When trigonal Cs2CaMnBr6 [No. 164] is calculated with DFT-HSE06, the net magnetic moment is 0.5 μB/atom.
We ran DFT-HSE06 on tetragonal ordered Mg0.5Cd0.5SiAs2 [No. 82] (under uniaxial strain of +2.4% in the [110] direction, other dimensions fixed) and found that its calculated smallest direct gap is 1.740 eV.
When rhombohedral In3Al4P7 [No. 160] is calculated with DFT-r2SCAN, the mean electron effective mass is 0.36 m_e.
When rhombohedral BaPdInAl [No. 160] is calculated with PET-OMat-S (machine-learned potential), the shear modulus (Hill average) is 18.42 GPa, the Young's modulus (Hill average) is 48.48 GPa, the elastic constant C11 is 82.15 GPa, the elastic constant C12 is 33.68 GPa, the elastic constant C13 is 26.63 GPa and the elastic constant C33 is 62.36 GPa.
When tetragonal Rb2ZnGeSe4 [No. 121] is calculated with BEEF-vdW (remark: doubtful), the hole mass (harmonic mean over directions) is 0.738 m_e.
When trigonal BaPdAsO6 [No. 149] is calculated with DFT-r2SCAN (remark: without LO-TO splitting), the highest zone-center phonon frequency is 683 cm-1.
When NiAs-type TiSe is calculated with PET-MAD-S 1.6 (machine-learned potential), the lowest optical phonon at the zone centre (negative if imaginary) is 171.3 cm⁻¹.
We ran OFR2 on cubic Nb6InSn [No. 200] and found that its density of states within about 0.2 eV of the Fermi level is 1.528 states/eV per atom.
We ran SevenNet-l3i5 (machine-learned potential) on rhombohedral CdHfN2 [No. 166] and found that its shear modulus (Hill average) is 44.81 GPa, its Young's modulus (Hill average) is 124.1 GPa, its elastic constant C11 is 336.4 GPa, its elastic constant C12 is 134.7 GPa, its elastic constant C13 is 108.8 GPa and its elastic constant C33 is 257.6 GPa.
When tetragonal CuAl2SbSe2 [No. 119] is calculated with PET-OMAD-S (machine-learned potential), the volume is 24 Å³/atom.
When orthorhombic ordered Ca4NPTe0.5Se0.5 [No. 38] is calculated with r2SCAN0, the volume is 23 Å³/atom.
We ran optPBE-vdW on rhombohedral Bi2O3 [No. 167] and found that its volume is 17 Å³/atom. Measurements on Bi2O3 (P-421c) find a volume of 16.91 Å³/atom (diffraction).
We ran DFT-r2SCAN on tetragonal ordered AlP0.25Sb0.75 [No. 121] (at the lattice parameters of Al4AsSb3) and found that its lowest optical phonon at the zone centre (negative if imaginary) is 84.40 cm⁻¹.
When tetragonal LaHf2Zn [No. 123] is calculated with DFT-PBEsol, the volume is 22 Å³/atom.
We ran DFT-PBEsol on Lu2Ti2O7 [C2/m] (+3% uniaxial strain along [001], other dimensions held) and found that its lowest optical phonon at the zone centre (negative if imaginary) is 98.41 cm⁻¹.
When rhombohedral Co3IrSb4TeSe3 [No. 146] is calculated with DFT-PBEsol, the elastic constant C33 is 209.4 GPa, the elastic constant C44 is 93.47 GPa, the highest zone-centre vibration of the computed cell is 275.5 cm⁻¹, the energy of mixing from Ir4Sb4TeSe3 and Co4Sb4TeSe3 in the R3 structure is -2.281 meV/atom, the Poisson's ratio (Hill average) is 0.228 and the longitudinal speed of sound in a polycrystal is 5.093 km/s.
When Sr2OsGa [R3m] is calculated with DFT-HSE06, the volume is 33 Å³/atom.
We ran AM05 on SiGe7 [P3m1] (remark: doubtful: it includes the strain energy of another functional's geometry) and found that its formation energy is 0.0 eV/atom.
We ran HISS+SOC on LiLa2AuO2Te2 [P-4m2] (on the lattice of LiLa2AuO2Se2) and found that its calculated band gap is 2.3 eV.
We ran PET-OMat-S+D3(BJ) (machine-learned potential) on triclinic Be2Al2Si2P3N3 [No. 1] and found that its formation energy is -0.7 eV/atom.
We ran HSE12s+SOC on FeSi-type PdAl and found that its volume is 14 Å³/atom.
We ran DD-RSH-CAM on orthorhombic CsBi2F7 [No. 65] (uniaxial strain ε = -0.75% along [001]) and found that its calculated smallest direct gap is 7.274 eV.
When Ti2TaAl5 [Pmm2] is calculated with r2SCAN+rVV10, the volume is 16 Å³/atom.
When orthorhombic Ti2AgAl3 [No. 65] is calculated with DFT-PBEsol, the formation energy is -0.4 eV/atom.